{"formula": "intermetallic NbRu3", "sg": "P4/mmm", "case": "copper incorporated on the ruthenium sublattice (site 2 of 2), biaxial ε_∥ = -1.6% on (001), doping level 1/24", "xc": "PBEsol", "lattice constant a [Å]": 3.788, "lattice constant c [Å]": 3.908, "mean distance from the doped site to its 12 nearest neighbours [Å]": 2.704, "change in volume per atom [%]": -0.287}
{"formula": "Cd3HgSe2Te2", "sg": "Pmm2", "case": "arsenic incorporated on the tellurium sublattice (next to 4 Cd), -1% equibiaxial strain parallel to (001), a {001} plane of the underlying tetragonal lattice, As doping level 25%", "xc": "LDA", "lattice constant a [Å]": 4.380, "lattice constant b [Å]": 4.383, "lattice constant c [Å]": 12.31, "mean distance from the doped site to its 4 nearest neighbours [Å]": 2.560, "change in volume per atom [%]": -1.995}
{"formula": "ordered In0.5Al0.5N", "sg": "R3m", "case": "(11-20) surface, 6.7 Å thick", "xc": "PBEsol+D3", "remark": "doubtful: it includes the strain energy of another functional's geometry", "surface energy [J/m²]": 1.83}
{"formula": "iron cobalt nickel boride Fe2CoNiB2", "sg": "Fmm2", "case": "(110) surface, 7.0 Å thick", "xc": "PET-OMat-S (machine-learned potential)", "surface energy [J/m²]": 2.45}
{"formula": "hcp Fe", "sg": "P63/mmc", "case": "(11-20) surface, 3.6 Å film", "xc": "PW91", "remark": "doubtful", "density of states within about 0.2 eV of the Fermi level [states/eV per atom]": 2.014}
{"formula": "potassium tetraselenoantimonate (K3SbSe4)", "sg": "R3c", "case": "silicon incorporated on the antimony sublattice, site fraction 1/4", "xc": "PBEsol+D3(BJ)", "net spin moment of the cell [μB]": 1, "largest spin moment on one atom [μB]": 0.333}
{"formula": "B20 nickel monosilicide", "case": "indium incorporated on the silicon sublattice, doped with 12.5% indium", "xc": "PBE", "lattice constant a [Å]": 4.595, "mean distance from the doped site to its 7 nearest neighbours [Å]": 2.610, "change in volume per atom [%]": 5.124}
{"formula": "titanium vanadium germanide TiVGe4", "sg": "F222", "case": "(110) surface, 8.5 Å thick", "xc": "r2SCAN", "net moment [μB per atom]": 0.21}
{"formula": "CdHgSTe", "sg": "P3m1", "case": "(11-20) surface, 6.7 Å thick", "xc": "PBEsol", "ionization potential [eV]": 5.41}
{"formula": "InGaZnO4", "sg": "R3m", "case": "(11-20) surface, 5.0 Å film", "xc": "PBEsol", "remark": "doubtful: the cells may differ in a second way, such as a distortion that only some of them made, so their differences needn't come from the stated change", "ionization potential [eV]": 5.85}
{"formula": "ordered Ta0.5Nb0.5N", "sg": "P-6m2", "case": "fluorine incorporated on the nitrogen sublattice (next to 6 Nb), doped with 25% fluorine", "xc": "r²SCAN+SOC", "density of states within about 0.4 eV of the Fermi level [states/eV per atom]": 0.338}
{"formula": "HfSiO4", "sg": "Cmmm", "xc": "MACE-MPA-0 (machine-learned potential)", "volume [Å³ per atom]": 10.2, "expt.": "HfSiO4 (I41/amd): volume = 10.73 Å³/atom (diffraction)"}
{"formula": "Hf4Sn12PS31", "sg": "R3m", "xc": "r2SCAN", "largest spin moment on one atom [μB]": 0.396}
{"formula": "Sn2PtS3Se3", "case": "neutral sulfur monovacancy (site 1 of 3) in a sheet, 27-atom simulation cell", "xc": "PBE", "height between the outermost atoms [Å]": 3.254, "mean outward shift of the defect site's first shell of neighbours [Å]": 0.094, "largest shift of a host atom [Å]": 0.204}
{"formula": "Hf2Zr4CN5", "sg": "C2/m", "xc": "PBEsol", "energy of formation [eV per atom]": -1.84}
{"formula": "intermetallic Ca3La3Pb2", "sg": "R-3m", "xc": "r2SCAN", "lattice constant a [Å]": 7.085, "lattice constant c [Å]": 18.18}